| Compound | Symmetry | Case | Method | Remark | ω_max(Γ) [cm^-1] | measured |
|---|---|---|---|---|---|---|
| Mo2SSe3 | P3m1 | under biaxial strain of -1.5% in the (0001) plane | r2SCAN+D3(BJ) | without LO-TO splitting | 446 | - |
| Sc5Sb | Cmmm | - | MACE-MPA-0 (machine-learned potential) | without LO-TO splitting | 207 | - |
| Tl2TeCl4I2 | I4/m | - | vdW-DF3-opt1 | without LO-TO splitting | 258 | - |
| dolomite (CaMgC2O6) | - | - | r²SCAN | without LO-TO splitting | 1453 | highest zone-centre phonon 1441 cm⁻¹ (295 K, Raman) |
| Ag2CuSiSe4 | I-42m | - | SevenNet-0 (machine-learned potential) | without LO-TO splitting | 342 | - |
| Hf2ZrPd4Ge2Si2 | Immm | - | PBEsol | without LO-TO splitting | 378 | - |
| Fe2PdNi5 | Pmmm | - | EAM (force field) | without LO-TO splitting | 296 | - |
| Si2H2Cl4 | P21/c | pressurized to 2 GPa | HSE06+D3 | without LO-TO splitting | 2320 | - |